{"compound": "PbSnSSe", "space_group": "R3m", "system": "+1.6% biaxial strain in the (0001) plane", "method": "PBE", "computed bandgap [eV]": 0.00}
{"compound": "Al2Ga3InAs6", "space_group": "P3m1", "system": "+1% biaxial strain in the (11-20) plane, other dimensions held", "method": "HSE06@PBE", "computed bandgap [eV]": 0.89}
{"compound": "Ti3SiC4", "space_group": "P-43m", "method": "PBE", "computed bandgap [eV]": 0.71}
{"compound": "rock-salt YN", "space_group": "Fm-3m", "system": "+1.6% uniaxial strain along [110], other dimensions held", "method": "RPBE", "computed bandgap [eV]": 0.24, "experimental value": "unstrained YN (Fm-3m): band gap = 1.5 eV"}
{"compound": "NbV3Li3O8", "space_group": "C2/m", "system": "-1.5% biaxial strain in the (001) plane", "method": "PBEsol", "computed bandgap [eV]": 0.00}
{"compound": "AlFe2Mn", "space_group": "I4/mmm", "method": "PBEsol", "remark": "doubtful: the gap is so narrow that the bands may be crossed or inverted", "computed bandgap [eV]": 0.02}
{"compound": "ordered MoTe0.75S1.25", "space_group": "Cm", "system": "-0.5% biaxial strain in the (100) plane", "method": "GLLB-SC", "computed bandgap [eV]": 0.77}
{"compound": "Hf3GeO8", "space_group": "Pmm2", "method": "PBEsol", "computed bandgap [eV]": 2.08}
{"compound": "TeSe2", "space_group": "P43212", "system": "+2% biaxial strain in the (110) plane", "method": "HSE03", "remark": "doubtful: the step to a band edge, which was taken from another method's bands, may not hold here", "computed bandgap [eV]": 1.05}
{"compound": "HgK2O2", "space_group": "I4/mmm", "system": "+1% uniaxial strain along [110]", "method": "HSE06@PBE", "computed bandgap [eV]": 3.59}
{"compound": "cesium iodide (CsI)", "space_group": "P63/mmc", "system": "at 1 GPa", "method": "PBE0", "computed bandgap [eV]": 5.59, "experimental value": "CsI (Pm-3m) at ambient pressure: band gap = 6.4 eV (host lattice of activated phosphor)"}
{"compound": "WSeTe", "space_group": "P63mc", "system": "+2% uniaxial strain along [11-20]", "method": "HSE06@PBE", "computed bandgap [eV]": 1.02}
{"compound": "ordered W0.5Mo0.5Se2", "space_group": "P21/m", "method": "PBE", "computed bandgap [eV]": 0.00, "experimental value": "W0.5Mo0.5Se2 (monolayer, P63/mmc): optical gap = 1.57 eV (monolayer, 300 K, photoluminescence)"}
{"compound": "Sn3Pb2BaO9", "space_group": "P4/mmm", "system": "+3% biaxial strain in the (001) plane", "method": "HSE06@PBE", "computed bandgap [eV]": 1.93}
{"compound": "MoSiC2", "space_group": "P63mc", "system": "+1% biaxial strain in the (0001) plane", "method": "PW91", "computed bandgap [eV]": 0.00}
{"compound": "CuAg3S2", "space_group": "Ibam", "method": "HSE06", "computed bandgap [eV]": 1.66, "experimental value": "CuAg3S2 (I41/amd): optical gap = 1.05 eV (at room temperature, by diffuse reflectance, on a powder)"}
{"compound": "ordered Hf0.2Zr0.4Ti0.4N", "space_group": "R3m", "system": "-1.5% biaxial strain in the (0001) plane", "method": "LAK", "computed bandgap [eV]": 0.00}
{"compound": "GaBiTe3", "system": "two-dimensional structure", "method": "HSE03", "computed bandgap [eV]": 0.37}
{"compound": "zirconium oxide (ZrO2)", "space_group": "P42/nmc", "system": "+1.5% uniaxial strain along [001]", "method": "GW (G₀W₀@PBE)", "computed bandgap [eV]": 5.62, "experimental value": "unstrained ZrO2 (tetragonal, P42/nmc): band gap = 5.8 eV"}
{"compound": "TiZn2GeO6", "space_group": "R3", "method": "PBE", "computed bandgap [eV]": 2.68}
{"compound": "FeCuOS", "space_group": "P3m1", "system": "on the lattice of CuFeOSe", "method": "r²SCAN", "computed bandgap [eV]": 0.00}
{"compound": "Er", "space_group": "Fm-3m", "system": "+1.6% uniaxial strain along [001]", "method": "PBEsol", "computed bandgap [eV]": 0.00, "experimental value": "unstrained Er (P63/mmc): band gap = 0 eV (a metal, no gap)"}
{"compound": "layered perovskite rubidium lanthanum tantalate", "system": "+2% biaxial strain in the (110) plane", "method": "HSE06@PBE", "computed bandgap [eV]": 4.06, "experimental value": "RbLaTa2O7 (P4/mmm): optical gap = 3.88 eV (roughly, at an unstated temperature, from a Tauc plot, on a powder)"}
{"compound": "HfZrS2Se2", "space_group": "P3m1", "system": "+2.4% biaxial strain in the (0001) plane", "method": "r2SCANh", "computed bandgap [eV]": 1.35}